tetragonal Ag1 Ga1 Mn2 Te4 [I-42m]
functional: PBEsol+SOC
remark: not the ground state
mean density of states in a window of roughly ±0.2 eV centred on E_F: 0.122 states/eV per atom
max. atomic spin moment m_s: 4.238 μB
largest absolute orbital contribution to an atom's magnetic moment: 0.030 μB

monoclinic As2 Hg1 S4 [C2/m]
functional: r2SCAN50
computed smallest valence-to-conduction band gap at the same k-point: 4.444 eV

rhombohedral Cd1 Hg1 S4 Zn2 [R3m], [11-20] axis strained uniaxially by -4.5%
functional: r2SCAN
wavenumber of the lowest-lying optical phonon at the Brillouin zone centre (negative if imaginary): 22.65 cm^-1

Y2GaCu3O6 [C2/m]
functional: AM05
remark: doubtful: it includes the strain energy of another functional's geometry
heat of formation: -1.98 eV per atom

zinc-blende SiGe, [001] axis strained uniaxially by +3.6%
functional: Tersoff (force field)
mean atomic volume: 21.6 Å³ per atom

tetragonal Ni1 Rh1 Zn4 [I4/mmm]
functional: HSE12s
computed band gap: 0.00 eV

triclinic Nb1 O8 Sc2 Ta1 [P-1]
functional: PBEsol
harmonic average of the effective mass of holes over crystal directions: 2.897 m₀
Voigt–Reuss–Hill shear modulus: 98.47 GPa
Young's modulus (Voigt–Reuss–Hill average): 254.4 GPa
highest Γ-point phonon frequency of the simulation cell: 836.8 cm^-1
ν_VRH: 0.292
longitudinal wave velocity of the polycrystalline aggregate: 7.615 km/s

cubic Ga1 Pt1 Ta1 [F-43m], [110] axis strained uniaxially by +1%
functional: PET-OMAD-S (machine-learned potential)
mean atomic volume: 18.0 Å³ per atom

orthorhombic O2 Ti1 [Pmmn]
functional: PET-OMat-S+D3(BJ) (machine-learned potential)
mean atomic volume: 11.3 Å³ per atom
experiment: O2 Ti1 (P42/mnm): volume 10.41 Å³/atom (diffraction)

orthorhombic Li1 O3 Ru1 [Pmmm]
functional: r2SCAN
crystal density: 4.580 g/cm³
mean nearest-neighbor separation: 1.964 Å
a: 3.064 Å
unit-cell parameter b: 3.624 Å
unit-cell edge length c: 5.094 Å
avg. NN distance at the Li site (4 neighbors): 2.217 Å

orthorhombic Al1 Cu1 Ga1 Zr1 [Pmmm]
functional: r2SCAN
mean density of states in a window of roughly ±0.2 eV centred on E_F: 0.343 states/eV per atom
Fermi velocity averaged over the Fermi surface: 6.112 10⁵ m/s
Voigt–Reuss–Hill shear modulus: 76.21 GPa
Young's modulus (Voigt–Reuss–Hill average): 188.9 GPa
ν_VRH: 0.239
longitudinal wave velocity of the polycrystalline aggregate: 5.852 km/s

NbMoVCrC2 [P4mm]
functional: PBEsol
remark: without LO-TO splitting
top zone-centre optical mode: 708 cm^-1

scheelite-type LuVO4 [I4_1/a], applied [100]–[001] shear of +4.5%
functional: PBEsol
ε(0): 17.0

trigonal H2 S1 Sc2 Se1 [P-3m1]
functional: PBEsol
remark: doubtful
average electronic part of the relative permittivity: 12.04
orientationally averaged refractive index in the long-wavelength limit: 3.470

monoclinic Bi1 S3 Sc1 [P2_1/m]
functional: r2SCAN+rVV10+SOC
harmonic average of the effective mass of holes over crystal directions: 0.554 m₀

SrPb5Te6 [C2/m], +4.5% biaxial strain in the (010) plane, other dimensions held
functional: MS-B86bl
computed smallest valence-to-conduction band gap at the same k-point: 1.208 eV

orthorhombic Mg3 S2 Se1 [Immm]
functional: GW (G0W0@HSE06)
computed band gap: 3.89 eV

tetragonal Li1 Te2 Y1 [I4_1/amd]
functional: r2SCAN
mean atomic volume: 29.1 Å³ per atom

tetragonal Ba1 Cu1 Sn3 [I4mm]
functional: r2SCAN
mean atomic volume: 26.9 Å³ per atom

rhombohedral Cd1 Hg1 Te4 Zn2 [R3m]
functional: PBEsol
mean atomic volume: 31.1 Å³ per atom

monoclinic Mg6 S5 Te1 [Cm]
functional: HISS
computed band gap: 3.07 eV

LaPdAu2 [R3m]
functional: r2SCAN+D3(BJ)-ATM
heat of formation: -0.71 eV per atom

orthorhombic Al1 As4 In4 P1 [Imm2], at p = 3 GPa
functional: PBEsol
wavenumber of the lowest-lying optical phonon at the Brillouin zone centre (negative if imaginary): 39.45 cm^-1

trigonal C1 N1 Nb2 Ta2 [P3m1], biaxially strained by -2% in the (11-20) plane
functional: r2SCAN
wavenumber of the lowest-lying optical phonon at the Brillouin zone centre (negative if imaginary): 73.97 cm^-1